Calculated properties

Formula & Symmetry & System & Method & Remark & Result & lab value \\
\hline
cubic WTi & Pm3̄m, #221 & - & DFT-r2SCAN & without LO-TO splitting & highest optical phonon frequency at Γ 248 cm-1 & - \\
cubic CsCl & Pm3̄m, #221 & (110) plane strained biaxially by -4.5%, remaining dimensions unchanged & DFT (LDA) & - & min. optical phonon freq. at Γ (imag. as negative) 124.0 cm-1; orientationally averaged electronic relative permittivity ε_r,∞ 3.371 & unstrained CsCl (Pm-3m): electronic permittivity 2.6 \\
triclinic ZrCaNa₂O₄ & P1̄, #2 & - & DFT-PBEsol & - & formation energy from the elements -2.74 eV per atom & - \\
trigonal Ge₂As₂Te₅ & P3̄m1, #164 & - & rSCAN & doubtful: the gap is so narrow that the bands may be inverted & direction-averaged hole mass m_h (harmonic mean) 0.060 m₀ & - \\
BiSbSe₃ & - & freestanding sheet, +1% in-plane biaxial strain & DFT-HSE06 & doubtful & ionisation energy 6.02 eV & - \\
orthorhombic SnIn & Cmme, #67 & external pressure of 1 GPa & DFT-PBE & - & density of states N(E) averaged over approximately E_F ± 0.2 eV 0.470 states/eV per atom; mean Fermi velocity ⟨v_F⟩ 10.31 10⁵ m/s & - \\
cubic TiBaO₃ & - & under uniaxial strain of +2% in the [001] direction, other dimensions fixed & DFT-PBEsol & - & direction-averaged hole mass m_h (harmonic mean) 1.121 m₀; E_strain 4.674 meV/atom; axial stress under uniaxial loading (tensile positive) 5.847 GPa & - \\
rhombohedral CdCl₂ & R3̄m, #166 & sheared by +1.5% between the [11̄00] and [0001] axes & DFT (LDA) & - & calculated E_g 3.11 eV & unstrained CdCl2 (R-3m): band gap 6.4 eV (single crystal, near-normal-incidence reflectance) \\
tetragonal SnH & P4₂/mmc, #131 & - & WC & - & density of states N(E) averaged over approximately E_F ± 0.2 eV 0.285 states/eV per atom; mean Fermi velocity ⟨v_F⟩ 9.707 10⁵ m/s & - \\
tetragonal Co₂B & I4/mcm, #140 & (001) biaxial strain, ε = +1.5% & DFT-PBE & - & mean atomic volume 8.8 Å3/atom & unstrained Co2B (I4/mcm): volume 8.85 Å³/atom (diffraction) \\
orthorhombic Hf₂GeSiO₈ & Pmmm, #47 & - & PET-OMAD-S (machine-learned potential) & - & bulk modulus K 227 GPa & - \\
monoclinic Ge₂V₃O₈ & P2₁/c, #14 & - & PBE+U & - & net magnetic moment μ 0.54 μ_B/atom & - \\
monoclinic NiPt₂CoSi₄ & Pm, #6 & (010) biaxial strain, ε = -2% & DFT-r2SCAN & doubtful: the average over energy may be far from the value at the Fermi level itself, and can even change the other way & density of states N(E) averaged over approximately E_F ± 0.2 eV 0.272 states/eV per atom & - \\
tetragonal Cu₃Ba₂LuO₆ & P4/mmm, #123 & under uniaxial strain of +2.4% in the [001] direction & DFT-r2SCAN & - & avg. transverse strain ε_T -0.316 % & - \\
orthorhombic CuAgAs₂S₂ & Pmn2₁, #31 & (001) plane strained biaxially by +1%, remaining dimensions unchanged & DFT-PBE & - & calculated E_g 0.00 eV & - \\
L12 TaRh3 & Pm-3m & - & LAK & - & formation energy from the elements -0.60 eV per atom & - \\
rhombohedral ordered Mg₀.₅Zn₀.₅O & R3̄m, #166 & under uniaxial strain of +4.5% in the [0001] direction, other dimensions fixed & DFT-PBE & without LO-TO splitting & highest optical phonon frequency at Γ 490 cm-1 & - \\
tetragonal SnZrPb₂O₆ & I4mm, #107 & - & DFT-PBE & - & mean atomic volume 14.6 Å3/atom & - \\
monoclinic MgSiO₃ & Cm, #8 & (100) biaxial strain, ε = +1.5% & SevenNet-0 (machine-learned potential) & doubtful: it relaxed to a cell whose proportions differ from the given one's by over 8% & mean atomic volume 10.7 Å3/atom & unstrained MgSiO3 (Pbca): volume 10.41 Å³/atom (diffraction) \\
rock-salt HfC & Fm-3m & - & DFT-PBE & - & bulk modulus K 241 GPa & bulk modulus 242 GPa (B1 NaCl, 298 K) \\
monoclinic CuAgNaF₄ & Pc, #7 & sheared by +6.75% between the [010] and [001] axes & MS2 & - & largest on-site spin moment 0.769 Bohr magnetons & - \\
TaSe₂ & - & freestanding sheet & DFT-r2SCAN & - & WF 5.54 eV & - \\
hexagonal ordered Si₀.₅Sn₀.₅ & P6₃mc, #186 & - & GW (G₀W₀@PBE) & - & calculated E_g 0.48 eV & - \\
L10 NiMn & P4/mmm, #123 & - & DFT-PBEsol & doubtful: the run may have ended in a false, metastable or unconverged electronic or spin state & density of states N(E) averaged over approximately E_F ± 0.4 eV 0.895 states/eV per atom; largest on-site spin moment 2.972 Bohr magnetons & - \\
Cd3PbS3Se & P3m1 & - & DFT (LDA) & - & effective mass of electrons 0.25 m₀ & - \\
Sn2GePb2 & R3m & - & MACE-MPA-0 (machine-learned potential) & - & min. optical phonon freq. at Γ (imag. as negative) 13.15 cm-1 & - \\
monoclinic SnGe₂Si₃N₈ & Pm, #6 & (001) biaxial strain, ε = +2.4% & DFT-PBEsol & - & mean atomic volume 12.3 Å3/atom & - \\
trigonal Ga₂NP & P3m1, #156 & at the lattice parameters of Al₂NP & SCAN & - & density of states N(E) averaged over approximately E_F ± 0.2 eV 0.065 states/eV per atom & - \\
Na2H2OSe & Pm & at 4 GPa & DFT (LDA) & doubtful & direction-averaged hole mass m_h (harmonic mean) 0.763 m₀ & - \\
CdSc4Te7 & P-3m1 & - & DFT (LDA) & - & calculated E_g 0.24 eV & - \\
orthorhombic InTe & Pnnm, #58 & - & DFT-PBE & - & Hill shear modulus 12.45 GPa; Hill Young's modulus E_H 30.19 GPa; VRH Poisson's ratio 0.213; aggregate compressional wave velocity V_P 2.389 km/s; transverse wave speed c_T in a polycrystalline solid 1.443 km/s; elastic Debye temperature θ_D 147.1 K & InTe (I4/mcm): Debye temperature 169 K (single crystal, calorimetric, T^3 term of the specific heat) \\
LiInO2 & R-3m & +0.75% uniaxial strain along [0001] & PBE+D3(BJ) & without LO-TO splitting & highest optical phonon frequency at Γ 477 cm-1 & - \\